DFT results

Fe3Al (Fm-3m) by OFR2 → largest atomic moment 2.42 μB, magnetisation 1.54 T, size of the spin polarisation at Fermi level 44 %, lead of parallel spins over the best other order 49 meV per magnetic atom; vs experiment: ordered moment = 1.5 μB (for Fe), saturation magnetisation = 1.1 T (293 K)
Fe6Zn (R-3m), (01-15) surface plane by r2SCAN → work function 3.83 eV